optB86b-vdW gives O substituting for Se in alpha-GeSe [Pnma] (1 in 16) a computed max. energy gap near EF of 0.966 eV and a computed electronic gap between occupied and empty levels of 0.966 eV. In the lab, undoped GeSe (Pnma) shows a band gap of 1.0 eV (single crystal, optical absorption).

HSE06+D3(BJ) predicts that As substituting for Se (next to 2 Pt and 1 Zr) in HfZr2PtSe8 [P2/m] (1 in 16) (remark: doubtful: a hybrid seldom loses a moment, so this one has probably kept a false state from its start) has a computed max. energy gap near EF of 0.676 eV, a computed electronic gap between occupied and empty levels of 0.000 eV, a net spin magnetisation per cell of 0.000 μB and a maximum local spin moment of 0.001 μB.

DFT-PBEsol gives substitutional Si on the As site (SiAs) in cesium zinc arsenide CsZnAs [C2/m, No. 12] (1 of 12 replaced) a computed max. energy gap near EF of 0.724 eV and a computed electronic gap between occupied and empty levels of 0.000 eV.

DD-r2SCANH gives substitutional Ir on the Ge site (IrGe) in thortveitite-type Sc2Ge2O7 (1 of 6 replaced) (remark: doubtful) a computed max. energy gap near EF of 3.811 eV.

DSH gives substitutional P on the N site (PN) in Mg2SnSiN4 [I-42m, No. 121] (P doping level: 5%) a computed max. energy gap near EF of 2.641 eV and a computed electronic gap between occupied and empty levels of 2.641 eV.

PBE0 predicts that the barium zirconium titanium nitride Ba2ZrTiN4 [P4mm, No. 99] has a computed max. energy gap near EF of 2.616 eV and a computed electronic gap between occupied and empty levels of 2.616 eV.

DFT (r2SCAN) gives a neutral Ge-site vacancy (VGe) in Li2SnGeS4 [Cm, No. 8] (32-atom host supercell) (remark: doubtful) a computed max. energy gap near EF of 0.563 eV.

PBE0 gives Cd3Hg2ZnSbSe5 [P1, No. 1] (middle dopant–dopant configuration) a computed max. energy gap near EF of 1.471 eV and a computed electronic gap between occupied and empty levels of 1.471 eV.

hybrid DFT (HSE06) predicts that Ru substituting for V in ScVO4 [C2/c] (1 in 4) (remark: doubtful) has a computed max. energy gap near EF of 1.910 eV. In experiments on undoped ScVO4 (I41/amd), the optical gap is 3.49 eV (77 K, lowest band of the luminescence excitation spectrum).

r2SCAN+rVV10 gives the magnesium cadmium zinc oxide Mg2CdZn2O5 [C2, No. 5] a computed max. energy gap near EF of 1.730 eV and a computed electronic gap between occupied and empty levels of 1.730 eV.

DFT-PBEsol predicts that a neutral Al-site vacancy (VAl) (site 2 of 2) in aluminum zirconium titanium oxide Al4ZrTiO10 [Amm2, No. 38] (48-atom host supercell) (remark: doubtful: the cell isn't fully relaxed) has a computed max. energy gap near EF of 2.347 eV and a computed electronic gap between occupied and empty levels of 0.173 eV.

hybrid DFT (HSE06) predicts that a neutral Cd-on-Zn antisite defect (CdZn) (site 3 of 5) in magnesium cadmium zinc oxide MgCdZn5O7 [R3m, No. 160] (42-atom host supercell) has a computed max. energy gap near EF of 1.949 eV and a computed electronic gap between occupied and empty levels of 1.949 eV.

r2SCAN+D3(BJ) predicts that Ga7P6As [Cm] has a computed max. energy gap near EF of 1.795 eV and a computed electronic gap between occupied and empty levels of 1.795 eV.

r2SCANh predicts that substitutional Re on the Mg site (ReMg) in akimotoite (MgSiO3) (1 of 14 replaced) has a computed max. energy gap near EF of 3.549 eV, a computed electronic gap between occupied and empty levels of 1.888 eV and a net spin magnetisation per cell of 1 μB. Experimentally, undoped MgSiO3 (enstatite, Pbca) has a band gap of 8.8 eV (300 K, normal-incidence specular reflectance).

DFT-PBEsol predicts that Ca substituting for La (8-fold site) in LaTaN2O [Pmc21] (1 in 8) (remark: doubtful: the moment doesn't fit the electron count, so bands are partly filled on this k-mesh) has a computed max. energy gap near EF of 1.075 eV and a computed electronic gap between occupied and empty levels of 0.000 eV. In experiments on undoped LaTaN2O (perovskite), the optical gap is 2.0 eV (powder, 298 K, diffuse reflectance onset).

hybrid DFT (HSE06) predicts that substitutional Pd on the Ti site (PdTi) in anatase TiO2 [I41/amd, No. 141] (Pd doping level: 25%) has a computed max. energy gap near EF of 2.746 eV and a computed electronic gap between occupied and empty levels of 2.746 eV. In experiments on undoped TiO2 (anatase, I41/amd), the band gap is 3.3 eV (approximate value).